Calculations on β-tin Si with DFT-PBEsol yield a density of electronic states g(E) within roughly 0.2 eV on either side of the Fermi level of 0.353 states/eV per atom and a mean Fermi speed of 12.71 10⁵ m/s. With LDA+SOC, we obtain for Ga2TeSe [Cm] (under +4.5% shear between [100] and [010]) a density of electronic states g(E) within roughly 0.2 eV on either side of the Fermi level of 0.025 states/eV per atom. Calculations on ReTcO6 [P4/mmm] with DFT-PBEsol yield a density of electronic states g(E) within roughly 0.2 eV on either side of the Fermi level of 0.248 states/eV per atom. With rVV10, we obtain for TaWCN [Pmm2] (on the lattice of TaNbCN) a density of electronic states g(E) within roughly 0.2 eV on either side of the Fermi level of 0.134 states/eV per atom. With DFT-PBEsol, we obtain for a sheet of CuSnO2 (-1.5% biaxial strain in its plane) (remark: doubtful) a density of electronic states g(E) within roughly 0.2 eV on either side of the Fermi level of 0.225 states/eV per atom. Calculations on TaMnNiAl [F-43m] with DFT-r2SCAN yield a density of electronic states g(E) within roughly 0.2 eV on either side of the Fermi level of 0.695 states/eV per atom and a mean Fermi speed of 3.111 10⁵ m/s. With DFT-PBEsol, we obtain for B2 RuGa a density of electronic states g(E) within roughly 0.2 eV on either side of the Fermi level of 0.945 states/eV per atom, a mean Fermi speed of 4.609 10⁵ m/s, an unscreened plasma energy averaged over polarisation directions of 7.329 eV and a direction-averaged ρλ of 5.806 10⁻¹⁶ Ω m². Calculations on GaAlNSb [Pmc2_1] with DFT-PBEsol yield a density of electronic states g(E) within roughly 0.2 eV on either side of the Fermi level of 0.227 states/eV per atom. With PBE+D3(BJ), we obtain for HfSnP2I2 [Pm] (ε_biax = -3% in the (100) plane, all other strains zero) a density of electronic states g(E) within roughly 0.2 eV on either side of the Fermi level of 0.308 states/eV per atom, a strain energy Es of 14.36 meV/atom and a mean in-plane stress σ∥ (positive = tensile) of -3.001 GPa. With RPBE, we obtain for L12 Pt3Ag a density of electronic states g(E) within roughly 0.2 eV on either side of the Fermi level of 0.883 states/eV per atom. With DFT-PBEsol, we obtain for IrMoO5 [Amm2] (-0.8% biaxial strain in the (001) plane) (remark: doubtful) a density of electronic states g(E) within roughly 0.2 eV on either side of the Fermi level of 0.253 states/eV per atom. Calculations on AgCu2Al [F-43m] with DFT-PBE yield a density of electronic states g(E) within roughly 0.2 eV on either side of the Fermi level of 0.273 states/eV per atom and a mean Fermi speed of 12.28 10⁵ m/s. With DFT-PBEsol, we obtain for Ta2PSbS2 [Cm] (+2.25% shear strain between [010] and [100]) a density of electronic states g(E) within roughly 0.2 eV on either side of the Fermi level of 0.341 states/eV per atom. Calculations on KLaTiNbO6 [F-43m] (uniaxial [111] strain of +1.6%, laterally clamped) with DFT-PBEsol yield a density of electronic states g(E) within roughly 0.2 eV on either side of the Fermi level of 0.216 states/eV per atom, a strain energy Es of 1.772 meV/atom and a tension-positive uniaxial stress of 3.316 GPa. With DFT-r2SCAN, we obtain for Ti5CN4 [I4/m] (+1.6% biaxial strain in the (001) plane) a density of electronic states g(E) within roughly 0.2 eV on either side of the Fermi level of 0.391 states/eV per atom, a strain energy Es of 8.503 meV/atom and a mean in-plane stress σ∥ (positive = tensile) of 9.045 GPa. Calculations on CrNiAs [P-62m] (under +4.5% shear between [11-20] and [1-100]) with DFT-PBE yield a density of electronic states g(E) within roughly 0.2 eV on either side of the Fermi level of 0.520 states/eV per atom, a spin polarization near the Fermi level of 46.57 % and a largest atomic spin magnetic moment of 2.628 μB. In experiments on unstrained CrNiAs (P-62m), the ordered moment is 1.25 μB (powder, for Cr, neutron diffraction).